LDA run on La6Sb2Se3S [C2] finished: calculated band gap = 0.00 eV
PBEsol run on PtNaCsH2 [R3m, no. 160] finished: calculated band gap = 2.01 eV
r2SCAN+D3(BJ)-ATM run on ordered ZrS0.5SeTe0.5 [Cm, no. 8] (remark: doubtful: the gap is so narrow that the bands may be crossed or inverted) finished: calculated band gap = 0.05 eV
r2SCAN+D4 run on ordered BiSbSe0.5S0.5Te2 [P2/m, no. 10] finished: calculated band gap = 0.34 eV
HSE06 run on TiSi3C4 [P-4m2, no. 115] finished: calculated band gap = 1.91 eV
HSE06 run on ordered BaMg0.5Cd0.5ZnSe3 [C2/m, no. 12], biaxially strained by +1.6% in the (010) plane, cell otherwise fixed finished: calculated band gap = 2.79 eV
HISS+SOC run on Hg2Mg2S3Se [Pmm2], on the lattice of Cd2Mg2S3Se finished: calculated band gap = 2.17 eV
rVV10 run on RuO4 [C2/c, no. 15], 6 GPa finished: calculated band gap = 1.96 eV
HSE06 run on ordered Ga0.2Al0.8N [I4/m, no. 87], uniaxially strained by +1% along [001] finished: calculated band gap = 4.73 eV
MGGAC run on Cs4OBrI [I4mm, no. 107] finished: calculated band gap = 1.75 eV
HSE06 run on NaLiAg2HfS4 [P-42m], +1% biaxial strain in the (001) plane finished: calculated band gap = 2.79 eV
HSE06 run on AlInCdSe3Te [P1, no. 1] finished: calculated band gap = 2.13 eV
HSE06 run on RbSr2TaO5 [Immm] finished: calculated band gap = 4.88 eV
r²SCAN run on B5N3As2 [Imm2, no. 44], fixed B5N3P2 cell finished: calculated band gap = 0.00 eV
LDA run on ordered Sr0.5Ca0.5Sc2O4 [F-43m, no. 216], biaxially strained by +2.25% in the (110) plane, cell otherwise fixed finished: calculated band gap = 3.47 eV
HSE06 run on CdK2SiTe4 [I-42m, no. 121], strained +2.4% in shear between [110] and [001] finished: calculated band gap = 1.83 eV
r²SCAN run on BaBO3 [P1] finished: calculated band gap = 4.19 eV
HSEsol run on Al2Ga3N2Sb3 [I-4m2, no. 119] finished: calculated band gap = 0.00 eV
AM05 run on ordered FeSn0.5Ge0.5 [Immm, no. 71] finished: calculated band gap = 0.00 eV
PBE0-1/3 run on Hg2CdTeSSe [P21, no. 4] finished: calculated band gap = 1.81 eV
HSE06 run on In2Pt3Zr2 [R-3m, no. 166] finished: calculated band gap = 0.00 eV
r2SCANh run on In3Ga2AlAs6 [C222] finished: calculated band gap = 1.04 eV
HSE06+D3 run on BeTe [P-3m1, no. 164] finished: calculated band gap = 2.57 eV; vs measured: BeTe (F-43m): band gap 2.8 eV
HSE12s run on Ga5PN3Sb [R3m, no. 160] finished: calculated band gap = 0.00 eV
B3LYP run on ordered Ba0.25Sr0.5Ca0.25O [Cmmm, no. 65] finished: calculated band gap = 4.61 eV
HSE06 run on Hf2IrCu [Fm-3m], on the lattice of Hf2FeCu finished: calculated band gap = 0.00 eV
HSE06 run on Mo5TiSb2 [P-4m2, no. 115] finished: calculated band gap = 0.00 eV
mBEEF run on GaHg2Ca3 [P4/mmm, no. 123], fixed Ca3Ag2Ga cell finished: calculated band gap = 0.00 eV
HSEsol run on Ni2NbTi3 [P4/mmm, no. 123] finished: calculated band gap = 0.00 eV
WC run on SrPtAs [Fdd2] finished: calculated band gap = 0.00 eV; vs measured: SrPtAs (P63/mmc): band gap 0 eV (a metal, no gap)
DD-PBE0 run on HgPbBr2I2 [C2/m, no. 12] finished: calculated band gap = 2.26 eV
HISS run on Rb2TeS2 [Cmc21, no. 36] finished: calculated band gap = 2.42 eV